{"formula": "Ba2PdH4", "sg": "Pnma", "xc": "r2SCANh", "calculated bandgap energy [eV]": 2.42}
{"formula": "RbTlSe", "sg": "Pnma", "xc": "HSE06 hybrid DFT", "calculated bandgap energy [eV]": 2.01}
{"formula": "Ba2Co2O5", "sg": "C2/c", "xc": "r2SCAN+U", "calculated bandgap energy [eV]": 1.61}
{"formula": "cobalt arsenic sulfide (CoAsS)", "sg": "Pca2_1", "xc": "r2SCAN meta-GGA", "calculated bandgap energy [eV]": 1.11, "experiment": "band gap 0.5 eV (cobaltite)"}
{"formula": "TlAlTi3O8", "sg": "R-3m", "xc": "r2SCAN+rVV10", "calculated bandgap energy [eV]": 2.67}
{"formula": "Pb2CdTeO6", "sg": "C2/c", "xc": "HSE06 hybrid DFT", "calculated bandgap energy [eV]": 3.21}
{"formula": "ordered CuGa0.5Al0.5Te2", "sg": "I-42m", "xc": "HSE06 hybrid DFT", "calculated bandgap energy [eV]": 1.08, "experiment": "CuGa0.5Al0.5Te2 (alloy, I-42d): band gap 1.65 eV (film, optical absorption)"}
{"formula": "BeMnF4", "sg": "Cmm2", "xc": "r2SCAN+U+rVV10", "calculated bandgap energy [eV]": 4.90}
{"formula": "BaSiB2Te6", "sg": "P1", "xc": "HSEsol", "calculated bandgap energy [eV]": 1.86}
{"formula": "NbSeS", "sg": "R3m", "xc": "optB86b-vdW", "calculated bandgap energy [eV]": 0.00}
{"formula": "TlSbTeSe", "sg": "Pm", "case": "start: r²SCAN", "xc": "GW (G₀W₀@r2SCAN)", "calculated bandgap energy [eV]": 0.56}
{"formula": "sodium metasilicate (Na2SiO3)", "sg": "Cmc2_1", "xc": "HSE06 hybrid DFT", "calculated bandgap energy [eV]": 5.78}
{"formula": "V5B4S4", "sg": "Imm2", "xc": "DFT (PBE)", "calculated bandgap energy [eV]": 0.00}
{"formula": "Ca5H", "sg": "R-3m", "xc": "r2SCAN+rVV10", "calculated bandgap energy [eV]": 0.00}
{"formula": "Ge5Sb4I10", "sg": "P-3m1", "xc": "HSE06 hybrid DFT", "calculated bandgap energy [eV]": 0.26}
{"formula": "Sr2InTaO6", "sg": "P21/c", "xc": "HSE06 hybrid DFT", "calculated bandgap energy [eV]": 5.89, "experiment": "band gap 3.84 eV (powder, diffuse reflectance)"}
{"formula": "CsCdAs", "sg": "P63/mmc", "xc": "HSEsol", "calculated bandgap energy [eV]": 0.50}
{"formula": "beta-lithium nitride", "xc": "r2SCAN meta-GGA", "calculated bandgap energy [eV]": 1.79, "experiment": "Li3N (P6/mmm): band gap 2.2 eV (300 K)"}
{"formula": "ordered Hf0.5Zr0.5O2", "sg": "Pc", "xc": "HSE06 hybrid DFT", "calculated bandgap energy [eV]": 5.66}
{"formula": "ThIrC6", "sg": "P6/mmm", "xc": "r2SCAN+rVV10", "calculated bandgap energy [eV]": 0.00}
{"formula": "TlNi(CN)3", "sg": "C2", "case": "spin-unpolarized", "xc": "r2SCAN meta-GGA", "calculated bandgap energy [eV]": 2.78}
{"formula": "Mn2GeO6", "sg": "P-31m", "xc": "r2SCAN meta-GGA", "calculated bandgap energy [eV]": 1.67}
{"formula": "LuY2O4I", "sg": "Amm2", "xc": "HSE06 hybrid DFT", "calculated bandgap energy [eV]": 5.51}
{"formula": "Mg2O(OH)2", "sg": "P-3m1", "xc": "HSE06 hybrid DFT", "calculated bandgap energy [eV]": 5.90}